DFT results

Within AM05, ZrZn₃ (Pm3̄m, cubic) is found to have a bulk modulus B of 123 GPa. Within PBE, CoNi₂Ge₆ (I4/mmm, tetragonal) is found to have a bulk modulus B of 105 GPa. Measurements on CoTi (Pm-3m) find a bulk modulus of 154 GPa. CoTi (Pm-3m) was studied in r2SCAN, where its bulk modulus B equals 161 GPa. In experiments on InSb (F-43m), the bulk modulus is 46.2 GPa. wurtzite InSb (P6₃mc, hexagonal) was studied in PBE+D3(BJ), where its bulk modulus B equals 42 GPa. Sn₄S₅Se₃ (R3m, rhombohedral) was studied in MACE-MPA-0 (machine-learned potential), where its bulk modulus B equals 35 GPa. ScGaAl2N4 (P-42m) was studied in PBEsol, where its bulk modulus B equals 180 GPa. Within GFN1-xTB (tight binding), B4SbAs2P (P-42m) is found to have a bulk modulus B of 146 GPa. Measurements on ZnTe (cubic ZnS type, F-43m) find a bulk modulus of 51 GPa (mean cation polyhedral modulus, equals crystal's by symmetry). Within revPBE, ZnTe (P6₄22, hexagonal) is found to have a bulk modulus B of 45 GPa. Experiment gives unstrained GaP (cubic, F-43m) a bulk modulus of 89 GPa. Within MACE-MPA-0 (machine-learned potential), GaP (F4̄3m, cubic) (at the lattice parameters of GaAs) is found to have a bulk modulus B of 42 GPa. IrCo2Al (P4/mmm) was studied in PBE, where its bulk modulus B equals 200 GPa. In experiments on PbS (Fm-3m), the bulk modulus is 52.8 GPa. rock-salt PbS was studied in rVV10, where its bulk modulus B equals 55 GPa. GaBSb₂ (P3m1, trigonal) was studied in PET-OMAD-S (machine-learned potential), where its bulk modulus B equals 68 GPa. Experiment gives Cu (Fm-3m) a bulk modulus of 137 GPa (fcc, 298 K). face-centered cubic Cu was studied in GFN1-xTB (tight binding), where its bulk modulus B equals 72 GPa. Ti₃Hf₂W₃Si₈ (Pmm2, orthorhombic) was studied in PET-OMat-S (machine-learned potential), where its bulk modulus B equals 155 GPa. CuAu-I-type Ga₂AsSb (at the lattice parameters of Al₂AsSb) was studied in PBEsol (remark: doubtful), where its bulk modulus B equals 57 GPa. Cu₃PO₄F₃ (R3, rhombohedral) was studied in MACE-MPA-0 (machine-learned potential), where its bulk modulus B equals 31 GPa. Within PET-OMAD-S (machine-learned potential), Hf₂TiNb₃N₆ (P3m1, trigonal) is found to have a bulk modulus B of 278 GPa. InGaAl4N6 (Cm) was studied in PET-MAD-S 1.6 (machine-learned potential), where its bulk modulus B equals 189 GPa. Within SevenNet-0 (machine-learned potential), Ga₂LuAlO₆ (R3, rhombohedral) is found to have a bulk modulus B of 176 GPa. RhNiAl₂ (P4/mmm, tetragonal) was studied in PBE, where its bulk modulus B equals 176 GPa. PtInSn (P4̄m2, tetragonal) was studied in PET-OMat-S (machine-learned potential), where its bulk modulus B equals 89 GPa. Within PBEsol, ZnSO4 (F-43m) is found to have a bulk modulus B of 77 GPa. Be₅ZnO₆ (Cm, monoclinic) was studied in SevenNet-0+D3(BJ) (machine-learned potential), where its bulk modulus B equals 196 GPa. Within PET-OMat-S (machine-learned potential), TiZr₂MoB₈ (Pmmm, orthorhombic) is found to have a bulk modulus B of 249 GPa. Measurements on MgGeO3 (ilmenite, R-3) find a bulk modulus of 187 GPa (cubic-anvil XRD). Within PBEsol, MgGeO3 (R32) is found to have a bulk modulus B of 185 GPa. Within MACE-MPA-0 (machine-learned potential), RhCo (P6̄m2, hexagonal) is found to have a bulk modulus B of 226 GPa. Within Stillinger-Weber (force field), Hg8S7Se (P3m1) is found to have a bulk modulus B of 66 GPa. Experimentally, CdTe (F-43m) has a bulk modulus of 42.4 GPa. zinc-blende CdTe was studied in r2SCAN, where its bulk modulus B equals 41 GPa. La₂ScYO₆ (P2₁/c, monoclinic) was studied in MACE-MPA-0 (machine-learned potential), where its bulk modulus B equals 146 GPa. Experimentally, InN (Fm-3m) has a bulk modulus of 170 GPa. B1 InN was studied in PBE+D3(BJ), where its bulk modulus B equals 171 GPa. Within vdW-DF-cx, RbSr₃AsSe₂ (P4/mmm, tetragonal) is found to have a bulk modulus B of 34 GPa. NaAsF6 (Fm-3m) was studied in PET-OMAD-S (machine-learned potential), where its bulk modulus B equals 21 GPa.